DFT results

Compound  Space group  System  Method  Remark  Net magnetic moment [μB/atom]  measured
Rh5Ni  P-3m1, #164  -  rVV10  -  0.14  -
Mn3FePd4  P4/mmm, #123  -  r²SCAN  not the ground state  2.14  -
Ca3RuO6  C2/m, #12  cell parameters taken from Ba3RuO6  PBEsol  -  0.20  -
MnWP2  P63/mmc, #194  -  AM05  -  0.37  -
NbMnSe5  P21/m, #11  -  BEEF-vdW  not the ground state  0.51  -
CaMnAsH  P4/nmm, #129  under an applied pressure of 10 GPa  r²SCAN  -  0.49  -
SrBiFeSnO6  R3, #146  -  HSE06  not the ground state  0.50  -
Ti2FePd9  P4/mmm, #123  shear strain of +1.5% between the [001] and [100] directions  PBEsol  -  0.37  -
calcite-type MnCO3  -  -  HSE06  -  0.00  -
MnOF  P41212, #92  -  HSEsol  not the ground state  1.33  -
PdCo3  P63/mmc, #194  FM configuration  r²SCAN  -  1.49  -
Sc2CoGa  P4/mmm, #123  -  r²SCAN  -  0.20  -
Co2Pt2PdNi  P4mm, #99  -0.75% isotropic strain within the (001) plane  r²SCAN  -  1.00  -
ε-Co3N  -  +1.6% isotropic strain within the (10-10) plane  HSE06  -  1.00  -
Fe2Co3Sn  P-3m1, #164  -  r²SCAN  -  1.81  -
Y2CoNi4Si3  P-4m2, #115  +2% strain applied along the [100] axis  SOGGA  -  0.21  -
PdPtFe6  P-6m2  -  PBEsol  doubtful: it relaxed to a cell whose proportions differ from the given one's by over 8%  0.79  -
AgMnS2  P63/mmc, #194  -  PBEsol  -  0.52  -
VIrCoSn  F-43m, #216  -  SOGGA  -  0.74  -
Fe4PtNi  P6/mmm, #191  +2% biaxial strain in (0001), no Poisson relaxation  PBEsol  -  1.52  -
UNi5Si3  P4/mmm, #123  -  rev-vdW-DF2  -  0.00  -
MgCr2TaO6  R3, #146  cell parameters taken from MgV2TaO6  r²SCAN  -  0.70  -
TiAl3-type VPt3  -  -  OFR2  -  0.23  saturation moment per atom = 0.025 μB (4.2 K, high-field magnetization to 150 kOe)
Co2AgCu3  P4/mmm, #123  cell parameters taken from Pt2AgCu3  r2SCAN+rVV10  -  0.63  -